DFT results

| Formula | Symmetry | System | experimental value | Theory | Remark | Result |
|---|---|---|---|---|---|---|
| In₃GaSe₄ | P3m1 | +2% uniaxial strain along [11-20] | - | HSE06@PBE | - | calculated smallest direct gap 0.832 eV |
| zirconium silicate | Imm2 | - | ZrSiO4 (α, I41/amd): density = 4.7 g/cm³ | PBE | - | lattice constant a 5.902 Å; lattice constant b 10.04 Å; lattice constant c 9.846 Å; density 2.087 g/cm³; mean distance to the nearest neighbour 1.714 Å; shortest distance from Si to its first shell of neighbours 1.628 Å |
| mercury telluride | P3₂21 | +1% biaxial strain in the (0001) plane, other dimensions held | unstrained HgTe (F-43m): band gap = 0.0 eV (300 K) | HSE06 | - | calculated smallest direct gap 1.381 eV |
| Ba2SbVO6 | Pm | - | - | r2SCAN | - | density of states at the Fermi level 0.169 states/eV per atom; spin polarisation near the Fermi level 78.53 % |
| Co₄NiGe | P6̄m2 | at 5 GPa | - | r2SCAN | - | change in volume -2.439 % |
| Mg₂SnSiN₄ | Ama2 | - | - | LDA | - | hole mass (harmonic mean over directions) 1.122 m_e; energy relative to the I-4 order 71.44 meV/atom |
| cubic TiS2 | Fd-3m | at 6 GPa | - | GFN1-xTB (tight binding) | without LO-TO splitting | highest zone-center phonon frequency 380 cm⁻¹ |
| SrSn₃O₄ | Cm | - | - | rev-vdW-DF2 | - | density 5.906 g/cm³; mean distance to the nearest neighbour 2.178 Å; lattice constant a 5.116 Å; lattice constant b 4.800 Å; lattice constant c 11.64 Å; β of the conventional cell 92.64 ° |
| Nb₅C₂N₃ | R3̄m | at 8 GPa | - | LDA | - | density of states within about 0.2 eV of the Fermi level 0.426 states/eV per atom |
| AuCu3-type LuPd₃ | - | - | band gap = 0 eV (a metal, no gap) | PBEsol | - | calculated band gap 0.00 eV |
| AuNiSn₂ | R3 | - | - | PET-OMat-S (machine-learned potential) | - | elastic constant C44 31.64 GPa; Poisson's ratio (Hill average) 0.380; longitudinal speed of sound in a polycrystal 3.514 km/s; transverse speed of sound in a polycrystal 1.545 km/s; elastic Debye temperature 190.1 K |
| barium oxide | P6₃/mmc | - | BaO (Fm-3m): band gap = 3.9 eV | GW (G0W0@PBE) | - | calculated band gap 3.22 eV |
| cubic perovskite magnesium metastannate | - | - | - | LDA | - | formation energy -1.74 eV per atom |
| NaLi2F3 | P2/m | -1% biaxial strain in the (010) plane | - | PET-MAD-S 1.6 (machine-learned potential) | - | energy relative to the unstrained cell 0.816 meV/atom; mean in-plane stress, positive in tension -1.354 GPa |
| ZnAl₂CGe | P3m1 | at 4 GPa | - | PBE | - | calculated band gap 0.00 eV |
| BiRuO3 | R3c | +2.25% shear strain between [0001] and [1-100] | - | LAK | - | calculated band gap 0.00 eV |
| NiN₆H₁₂O₄ | C2/m | +2.4% uniaxial strain along [010] | - | r²SCAN+rVV10 | - | longest distance from H to its first shell of neighbours 1.022 Å; mean transverse strain -0.468 % |
| Fe₃Co₇ | Amm2 | -2% biaxial strain in the (001) plane | - | SevenNet-0 (machine-learned potential) | - | volume 10.7 Å³ per atom |
| B2 MnZn | Pm-3m | - | Mn0.50Zn0.50 (alloy, β1, CsCl type, Pm-3m): ordered moment = 3.4 μB (for Mn, canted, total Mn moment, neutron diffraction) | RPBE | - | density of states within about 0.4 eV of the Fermi level 0.569 states/eV per atom; largest spin moment on one atom 3.415 μB |
| TiRu | Pm-3m | at 3 GPa | TiRu (Pm-3m) at ambient pressure: volume = 14.42 Å³/atom (diffraction) | PBE | - | volume 14.5 Å³ per atom |
| In2GaAlN4 | P1 | P1 order with 56% unlike pairs | - | LAK | doubtful: it includes the strain energy of another functional's geometry | energy relative to the Cm order 0.861 meV/atom |
| Ru₂Pt | P3̄m1 | - | - | PBEsol | - | calculated band gap 0.00 eV |
| InGaSe₂ | - | ultrathin sheet, +0.75% biaxial strain in its plane | - | PBEsol | - | lowest optical phonon at the zone centre (negative if imaginary) 44.34 cm⁻¹ |
| Nb2Mo2Se5S | Pm | - | - | PBE | - | lattice constant a 6.583 Å; lattice constant b 3.369 Å; lattice constant c 9.119 Å; density 6.842 g/cm³; mean distance to the nearest neighbour 2.535 Å; β of the conventional cell 105.1 ° |
| TiMoCoAl | Pmmm | +3% biaxial strain in the (010) plane, other dimensions held | - | EAM (force field) | doubtful: it relaxed to a cell whose proportions differ from the given one's by over 8% | lowest optical phonon at the zone centre (negative if imaginary) 65.89 cm⁻¹ |
| CaPdBr₆ | R3̄ | - | - | PW91 | doubtful | mean electron effective mass 2.55 electron masses |
| TiGa₂AlP₄ | Pm | on the lattice of InGa2AlP4 | - | PBE | - | net magnetic moment 0.09 μB per atom |
| PbSi₄C₅ | I4̄m2 | - | - | PET-MAD-S 1.6+D3(BJ) (machine-learned potential) | - | elastic constant C44 163.1 GPa; Poisson's ratio (Hill average) 0.206; longitudinal speed of sound in a polycrystal 8.333 km/s; transverse speed of sound in a polycrystal 5.068 km/s; elastic Debye temperature 735.6 K |
| RuCoCu4Al6 | P2/m | at 1.5 GPa | - | PBEsol | - | volume 13.4 Å³ per atom |
| kyawthuite (bismuth antimonate) | - | - | - | SCAN | - | mean electron effective mass 0.68 electron masses |
| BaAl2Te4 | I422 | - | - | rev-vdW-DF2 | - | calculated band gap 1.67 eV |
| MgCd₂ZnO₄ | P3m1 | - | - | SevenNet-l3i5 (machine-learned potential) | - | formation energy -1.47 eV per atom |